First-principles data

LaRhNP in P4/nmm, (100) surface plane, 7.8 Å slab
functional: DFT (r2SCAN)
work function: 3.01 eV

Ti3MoAl2 in Cmmm
functional: PBEsol+DMFT
largest lasting moment of a d shell in the paramagnet: 0.105 μB
largest instantaneous moment of a d shell: 1.691 μB
mass enhancement of the quasiparticles: 1.166

FePt3 in P4/mmm, niobium incorporated on the iron sublattice (Nb_Fe), 1 out of 8
functional: r2SCAN+rVV10
density of states within about 0.4 eV of the Fermi level: 0.678 states/eV per atom
spin polarisation near the Fermi level: -3.18 %
net spin moment of the cell: 5.265 μB
largest spin moment on one atom: 3.628 μB

VHf3NbC5 in Imm2, (010) surface plane, 6.7 Å slab
functional: rev-vdW-DF2
density of states within about 0.2 eV of the Fermi level: 0.270 states/eV per atom

Zr8Au in I4/mmm, (100) surface plane, 9.5 Å slab
functional: hybrid DFT (HSE06)
remark: doubtful: it includes the strain energy of another functional's geometry
surface energy: 1.82 J/m²

Cs2AgAuTe2 in P-6m2, potassium incorporated on the cesium sublattice (K_Cs), 1 out of 8
functional: hybrid DFT (HSE06)
remark: doubtful: it includes the strain energy of another functional's geometry
substitution energy: 0.16 eV

MoNi4 in C2/m
functional: DFT (PBEsol)
density of states within about 0.4 eV of the Fermi level: 1.446 states/eV per atom
spin polarisation near the Fermi level: -37.86 %
shear modulus (Hill average): 73.13 GPa
Young's modulus (Hill average): 198.0 GPa
largest spin moment on one atom: 0.568 μB
Poisson's ratio (Hill average): 0.354
expt.: Ni0.8Mo0.2 (alloy, Fm-3m): Young's modulus 189 GPa (film, electrodeposited, 29 wt% Mo, about 6 nm grains, nanoindentation)

CsNaHgF6 in P312
functional: DFT (PBEsol)
lattice constant a: 5.902 Å
lattice constant c: 6.229 Å

Be2Zn3Se5 in R3m, neutral Se vacancy (site 3 of 5), 40-atom cell, from the pure elements
functional: optB88-vdW
remark: doubtful: it includes the strain energy of another functional's geometry
formation energy: 3.14 eV

Hg2SiTe4 in I-42m, (101) surface, 16.7 Å film
functional: TM
remark: doubtful: it includes the strain energy of another functional's geometry
surface energy: 0.18 J/m²

PrZnSbO in P4/nmm
functional: DFT (PBEsol)
lattice constant a: 4.080 Å
lattice constant c: 9.454 Å
density: 7.261 g/cm³
mean distance to the nearest neighbour: 2.513 Å
shortest distance between two atoms: 2.327 Å
expt.: a = 4.188 Å (293 K, Guinier powder X-ray diffraction)

Pd5HgAs in P4/mmm, copper incorporated on the palladium sublattice (Cu_Pd) (12-fold site), 1 out of 20
functional: r2SCAN+rVV10
substitution energy: 0.38 eV

RuCu3O6 in R-3, Mn substituting for Ru (site 1 of 2), 1 in 4
functional: DFT (r2SCAN)
lattice constant a: 8.658 Å
lattice constant c: 9.162 Å
mean distance from the doped site to its 6 nearest neighbours: 1.901 Å
change in volume per atom: -1.484 %

Sc3S4 in Cmmm, P substituting for S (4-fold site), 25% P
functional: LAK
density of states within about 0.4 eV of the Fermi level: 0.167 states/eV per atom

CeCu2Si2 in I4/mmm, (100) surface, 8.1 Å film
functional: DFT (r2SCAN)
surface energy: 1.76 J/m²

Ti2RhPtCu2Al2 in P-4m2
functional: v2-sregTM
density of states within about 0.4 eV of the Fermi level: 0.547 states/eV per atom

SrH2PbO2Br2 in Cm
functional: hybrid DFT (HSE06)
volume: 20.0 Å³ per atom

Sn3Ge4Si3 in Imm2, Sb substituting for Sn (site 2 of 3), 1 in 9
functional: AK13
theoretical widest gap near the Fermi level: 0.663 eV
theoretical gap between filled and empty levels: 0.000 eV

L21 Co2FeAl, indium incorporated on the iron sublattice (In_Fe), 1 out of 8
functional: r2SCAN+rVV10
substitution energy: 1.85 eV

MnFe3Co2 in Cmmm
functional: hybrid DFT (HSE06)
density of states within about 0.2 eV of the Fermi level: 0.206 states/eV per atom
spin polarisation near the Fermi level: -7.59 %
largest spin moment on one atom: 3.681 μB

NaRa2O6At in Fm-3m, neutral O vacancy, 30-atom cell
functional: hybrid DFT (HSE06)
theoretical gap between filled and empty levels: 1.223 eV

VMo4GeSi2 in I4/mcm, (101) surface plane, 4.3 Å slab
functional: PET-OMat-S (machine-learned potential)
surface energy: 1.96 J/m²

InAl5As6 in C2, Mg substituting for In, 1 in 4
functional: DFT (r2SCAN)
substitution energy: 0.32 eV

BaSnGe in P2/c
functional: DFT (r2SCAN)
mean distance from Sn to its 3 nearest neighbours: 2.868 Å